| Crystal | Space group | Case | Functional | Remark | Result | expt. |
|---|---|---|---|---|---|---|
| tetragonal TiNb2Ru3(110) surface | P4/mmm | t_film = 8.6 Å | HISS | - | DOS near EF (about ±0.2 eV) 0.458 states/eV per atom | - |
| tetragonal CaZn2AlSi(100) surface | I-4m2 | t_film = 4.0 Å | DFT-r2SCAN | doubtful | DOS near EF (about ±0.2 eV) 0.665 states/eV per atom | - |
| NbSn2 | I4/mcm | (101) surface, 8.6 Å film | r²SCAN+rVV10 | - | DOS near EF (about ±0.2 eV) 0.516 states/eV per atom | - |
| hexagonal UPdIn | P-62m | - | DFT-r2SCAN | - | DOS near EF (about ±0.2 eV) 1.110 states/eV per atom; spin polarisation near the Fermi level 51.69 %; largest on-site spin moment 2.478 μ_B | ordered moment = 1.5 μB (for U) |